Computed values

Q: What does r2SCAN meta-GGA give for an Au-for-In substitution in zinc-blende InN (1 out of 27)?
A: The net spin moment of the cell is 2.001 μB and the largest spin moment on one atom is 0.476 μB.

Q: What does HSE06 hybrid DFT give for the (100) surface of ZrTiZnGa (I-4m2) (6.2 Å film)?
A: The work function is 3.81 eV.

Q: What does r2SCAN meta-GGA give for Ba<sub>3</sub>Au<sub>4</sub>Cu<sub>2</sub>(010) (C2/m, No. 12) (4.6 Å thick film)?
A: The theoretical band gap is 0.00 eV.

Task: estimate the PET-OMat-S (machine-learned potential) result for YbHg<sub>2</sub> (P6/mmm, No. 191).
Answer: shear modulus (Hill average) 21.06 GPa, Young's modulus (Hill average) 57.14 GPa, elastic constant C11 119.8 GPa, elastic constant C12 60.59 GPa, elastic constant C13 44.07 GPa and elastic constant C33 79.66 GPa

Q: What does DFT-LDA give for a Na-for-Li substitution in K<sub>2</sub>LiSb (Cmcm, No. 63) (1 out of 8)?
A: The theoretical widest gap near the Fermi level is 0.522 eV and the theoretical gap between filled and empty levels is 0.522 eV.

Q: What does SevenNet-0 (machine-learned potential) give for a neutral P vacancy (next to 3 Al and 3 In) in ordered In<sub>0.75</sub>Al<sub>0.25</sub>P (R-3m, No. 166) (32-atom host supercell, chemical potentials taken from the elemental phases)?
A: The formation energy is 1.26 eV.

Task: estimate the r2SCAN meta-GGA result for RhPtCu<sub>4</sub> (P4/mmm, No. 123).
Answer: formation energy -0.03 eV per atom

Task: estimate the GGA-PBEsol result for Sr<sub>2</sub>VInAl<sub>2</sub>S<sub>8</sub> (P-42m, No. 111).
Answer: magnetic moment 0.14 μB per atom

Task: estimate the r2SCAN meta-GGA result for a Cu-for-Au substitution (6-fold site) in Ba<sub>2</sub>Pt<sub>5</sub>Au<sub>5</sub> (Pmmm, No. 47) (1 out of 10).
Answer: lattice constant a 4.439 Å, lattice constant b 5.612 Å, lattice constant c 9.809 Å, mean distance from the doped site to its 6 nearest neighbours 2.679 Å and change in volume per atom -1.199 %

Task: estimate the GGA-PBEsol result for HfPd<sub>4</sub>Zn<sub>5</sub>(110) (P4/mmm, No. 123) (6.5 Å thick film).
Answer: work function 4.59 eV

Task: estimate the r2SCAN meta-GGA result for Hf<sub>2</sub>CSe (P6<sub>3</sub>/mmc, No. 194).
Answer: volume 15.9 Å³ per atom

Experiment gives EuI2 (Pbca) a = 7.83 Å (X-ray diffraction, on the paper's own axes).
Q: What does GGA-PBEsol give for EuI2 (Pbca)?
A: The lattice constant a is 7.702 Å, the lattice constant b is 14.77 Å and the lattice constant c is 8.076 Å.